Calculated properties

Formula; Space group; System; Method; Result; experiment
Al2MgO4; Cmcm; under uniaxial strain of +0.75% in the [100] direction; rev-vdW-DF2; calculated Eg^dir 5.297 eV; -
NaGeAs; P3m1; -; r2SCAN; calculated Eg^dir 1.067 eV; -
perovskite TaKO3; -; [110]–[001] shear strain: +1.2%; r2SCAN; calculated Eg^dir 3.220 eV; unstrained TaKO3 (Pm-3m): smallest direct gap = 4.15 eV (295 K, spectroscopic ellipsometry)
Al2YSc2N5; R3m; -; GW (G₀W₀@r2SCAN); calculated Eg^dir 2.088 eV; -
NbScO4; I4_1/a; -; HSE06; calculated Eg^dir 5.322 eV; NbScO4 (monoclinic wolframite-type, P2/c): band gap = 4.8 eV (powder, UV-vis diffuse reflectance)
ordered LiHgTe0.5Se0.5; C2/m; -; HSE06; "calculated Eg^dir 1.767 eV; reciprocal of the direction-averaged inverse hole effective mass 0.286 m_e; Hill shear modulus 8.93 GPa; VRH Young's modulus 22.96 GPa; ν (Hill average) 0.286; longitudinal wave speed cL in a polycrystal 2.166 km s⁻¹"; -
BiAuSrBa; F-43m; -; M06-2X; calculated Eg^dir 2.918 eV; -
AlPO4; Cmcm; -; evGW@r2SCAN; calculated Eg^dir 9.392 eV; -
ordered Sc0.75Al0.25N; I4/mmm; +0.5% (001) biaxial strain; mBEEF; calculated Eg^dir 0.938 eV; -
Ga2AlN3; P3m1; +2% uniaxial strain along [0001]; HSE06; calculated Eg^dir 3.450 eV; Ga2AlN3 (alloy, P63mc): band gap = 4.09 eV (film, photoluminescence peak)
Ga2BaO4; P6_322; -; HSE06; calculated Eg^dir 4.798 eV; -
α-quartz SiO2; P3221; +0.5% uniaxial strain along [0001]; LDA; calculated Eg^dir 6.126 eV; unstrained SiO2 (P42/mnm): optical gap = 8.75 eV (single crystal, 290 K, optical absorption threshold)
ZnAl4As4S; R3m; +2.4% biaxial strain in the (0001) plane, other dimensions held; AM05; calculated Eg^dir 1.264 eV; -
rock-salt CaO; Fm-3m; -2% biaxial strain in the (110) plane; HSE06; calculated Eg^dir 5.571 eV; unstrained CaO (Fm-3m): smallest direct gap = 7.08 eV (assigned to Γ though others put the least direct gap at X, at an unstated temperature)
ordered Mg0.75Zn0.25O; P3m1; -; PBE0; calculated Eg^dir 4.546 eV; -
KY2F7; Cmmm; on the lattice of KSc2F7; LDA (VWN); calculated Eg^dir 6.112 eV; -
TlHSiF6; P1; -; DD-r2SCANH; calculated Eg^dir 9.782 eV; -
GaKSi; P6_3/mmc; -; HSE12s; calculated Eg^dir 0.963 eV; -
Sr2CsO6I; R-3; -; WC; calculated Eg^dir 2.811 eV; -
AuNaO2; Cmcm; -; PBEsol+D3(BJ); calculated Eg^dir 1.192 eV; -
Sc2InN3; P-3m1; -2.4% biaxial strain in the (0001) plane; r2SCAN; calculated Eg^dir 2.292 eV; -
K4IClBr2; I-4; +1.5% biaxial strain in the (001) plane; PBEsol; calculated Eg^dir 3.993 eV; -
InScS2; R3m; -2.4% (0001) biaxial strain; HSE06; "calculated Eg^dir 2.058 eV; energy relative to the unstrained structure 9.690 meV per atom; ⟨σ∥⟩ (tension positive) -2.824 GPa"; -
ScSb3SeTe5; Pm; -; HSE06+D3(BJ); "calculated Eg^dir 0.802 eV; reciprocal of the direction-averaged inverse hole effective mass 0.131 m_e"; -